BaCrSb2 in I4/mmm, no. 139 (-0.75% strain applied along the [001] axis) was studied in GGA-PBE, where its mean transverse strain equals 0.295 %. Within GFN1-xTB (tight binding), MnP-type NiSi in Pnma (remark: doubtful: it relaxed to a cell whose proportions differ from the given one's by over 8%) is found to have a volume of 13.9 Å³/atom. In experiments on it, the volume is 12.09 Å³/atom (diffraction). Within GGA-PBEsol, α-quartz silica in P3_221, no. 154 (+2.4% strain applied along the [0001] axis) is found to have a lowest optical phonon at the zone centre (negative if imaginary) of 111.8 cm⁻¹ and a mean electronic relative permittivity of 2.452. As measured, unstrained SiO2 (α-quartz, P3121) has an electronic permittivity of 2.4. A freestanding sheet of Sc2SeTe2 was studied in GGA-PBEsol, where its electron affinity equals 5.05 eV. Within rev-vdW-DF2, Ge3Se3SnTe in Pm, no. 6 (under +5.4% shear between [100] and [010]) is found to have a calculated band gap of 0.19 eV. Cd5MgS3Te3 in Pm, no. 6 (+3.6% equibiaxial strain in (001), other strain components zero) was studied in PET-OMat-S (machine-learned potential), where its energy relative to the unstrained cell equals 22.21 meV/atom and its mean in-plane stress, positive in tension equals 2.993 GPa. fluorite-type CoSi2 in Fm-3m (-4.5% biaxial strain in the (001) plane) was studied in PET-OMat-S (machine-learned potential), where its volume equals 12.6 Å³/atom. Experiment gives unstrained CoSi2 (Fm-3m) a volume of 12.87 Å³/atom (diffraction). Within GGA-PBE, barium calcium tungstate in I4/m, no. 87 is found to have a bulk modulus of 111 GPa. Fe3Co2Pd in Cmmm was studied in GGA-PBEsol (remark: doubtful: it includes the strain energy of another functional's geometry), where its energy of formation equals 0.08 eV/atom. Within GGA-PBEsol, C2CrTi in R-3m, no. 166 (biaxially strained by +1.5% in the (0001) plane) is found to have a calculated band gap of 0.00 eV. alpha-magnesium chloride in R-3m, no. 166 was studied in HSE06@PBE, where its calculated smallest direct gap equals 6.964 eV. Measurements on MgCl2 (R-3m) find a band gap of 9.2 eV. Within GGA-PBEsol, ferric oxide in R-3c, no. 167 (biaxially strained by +2% in the (0001) plane) is found to have a strain normal to the (0001) plane of -2.354 %. Within GGA-PBEsol, MgO2Zn in R3m, no. 160 (under 0.5 GPa pressure) is found to have a calculated band gap of 1.61 eV. In the lab, Mg0.5Zn0.5O (alloy) shows a band gap of 4.5 eV (film). Within PET-MAD-S 1.6 (machine-learned potential), In5N6Y in P31m, no. 157 (remark: without LO-TO splitting) is found to have a top optical phonon of 567 cm-1. bixbyite In2O3 in Ia-3 was studied in PBEsol+D3 (remark: doubtful: it includes the strain energy of another functional's geometry), where its energy of formation equals -1.71 eV/atom. Experiment gives it a formation enthalpy of -925.79 kJ/mol (cubic, 298.15 K). Within MACE-MPA-0 (machine-learned potential), La7Pd3 in P6_3mc, no. 186 is found to have a volume of 31.1 Å³/atom. Within rigid-ion Morse (force field), zinc metagermanate in Cm, no. 8 is found to have a volume of 10.8 Å³/atom. Within WC, zincblende silicon carbide (-1.2% strain applied along the [001] axis) is found to have a mean electron mass of 0.29 m_e. Measurements on unstrained SiC (cubic, F-43m) find an electron mass of 0.345 m_e (average mass at X valley). Within GGA-PBEsol, L10 NiFe in P4/mmm (+1.5% biaxial strain in the (100) plane) is found to have a density of states within about 0.2 eV of the Fermi level of 0.647 states/eV per atom, a mean Fermi velocity of 4.538 10⁵ m/s, a spin polarisation near the Fermi level of -35.75 %, a largest spin moment on one atom of 2.566 μB, an energy relative to the unstrained cell of 6.617 meV/atom and a mean in-plane stress, positive in tension of 6.704 GPa. Measurements on unstrained Fe0.5Ni0.5 (alloy, Fm-3m) find an ordered moment of 2.6 μB (for Fe, neutron diffraction and magnetometry). Pd2Ni2SiGe3 in Pm (+3.6% biaxial strain in the (001) plane) was studied in GGA-PBE, where its volume equals 15.2 Å³/atom. MoSTe3W in P3m1, no. 156 (-2% strain applied along the [11-20] axis) was studied in LDA (remark: doubtful), where its mean electron mass equals 0.50 m_e. hafnium silicate in P-3m1, no. 164 (under 2 GPa pressure) was studied in HSE06@PBE, where its calculated band gap equals 5.39 eV. Measurements on HfSiO4 (amorphous) at ambient pressure find a band gap of 6.0 eV. monoclinic lanthanum borate was studied in PBE+D3, where its calculated band gap equals 4.21 eV. Be4PdZn in F-43m, no. 216 was studied in GGA-PBEsol, where its volume equals 9.4 Å³/atom.